Task: estimate the r2SCAN+U result for Ho3Fe5O12 (No. 230).
Answer: heat of formation -2.6 eV/atom

Task: estimate the r2SCANh result for HfNiGe (No. 62).
Answer: heat of formation -0.8 eV/atom

Task: estimate the r²SCAN result for CaMg2F6 (No. 162).
Answer: heat of formation -3.9 eV/atom

Task: estimate the r²SCAN result for W8Mo (No. 139).
Answer: heat of formation 0.0 eV/atom

Q: What does r²SCAN give for Mg2Al7 (No. 162)?
A: The heat of formation is 0.0 eV/atom.

Q: What does r²SCAN give for SrBe3O4 (No. 190)?
A: The heat of formation is -3.0 eV/atom.

Task: estimate the r²SCAN result for C15 HfCo2 (Fd-3m).
Answer: heat of formation -0.3 eV/atom
As measured, HfCo2 (Fd-3m) has a formation enthalpy of -118 kJ/mol (by direct synthesis calorimetry).

Task: estimate the r²SCAN result for Ag2BeSnTe4 (I-4).
Answer: heat of formation -0.2 eV/atom

Q: What does HSEsol give for GaVF6 (No. 148)?
A: The heat of formation is -3.1 eV/atom.

Q: What does r²SCAN give for ScFePd6 (No. 123)?
A: The heat of formation is -0.5 eV/atom.

Q: What does r2SCAN+rVV10 give for Bi6TeO12 (No. 148)?
A: The heat of formation is -1.3 eV/atom.

Q: What does r2SCAN+rVV10 give for RbTbTe2 (No. 166)?
A: The heat of formation is -1.7 eV/atom.

Task: estimate the vdW-DF-cx result for Sc2GeTe4 (No. 166).
Answer: heat of formation -0.9 eV/atom

Task: estimate the r2SCAN+rVV10 result for Al2Te2Se (No. 9).
Answer: heat of formation -0.7 eV/atom

Q: What does r2SCAN+rVV10 give for ZrTaSe4 (P2/m)?
A: The heat of formation is -1.2 eV/atom.

Task: estimate the r²SCAN result for Sc4N3 (No. 166).
Answer: heat of formation -1.9 eV/atom

Q: What does r²SCAN give for HfTi2N (No. 12)?
A: The heat of formation is -1.0 eV/atom.

Task: estimate the HSE06+D3 result for Ag2HgGeTe3S (No. 8).
Answer: heat of formation -0.1 eV/atom

Task: estimate the r²SCAN result for BaRu2Ge2 (I4/mmm).
Answer: heat of formation -0.5 eV/atom

Q: What does HSE give for V2SiO5 (No. 2)?
A: The heat of formation is -2.8 eV/atom.

Task: estimate the r2SCAN+rVV10 result for ordered Sc3Te0.5Se1.5 (No. 11).
Answer: heat of formation -1.3 eV/atom

Q: What does r2SCAN+rVV10 give for La4Se2Br3 (No. 164)?
A: The heat of formation is -2.0 eV/atom.

Q: What does r²SCAN give for Mg7Si8O22(O2) (C2/m)?
A: The heat of formation is -2.9 eV/atom.

Q: What does HSE give for Zn3Al2S6 (No. 5)?
A: The heat of formation is -1.1 eV/atom.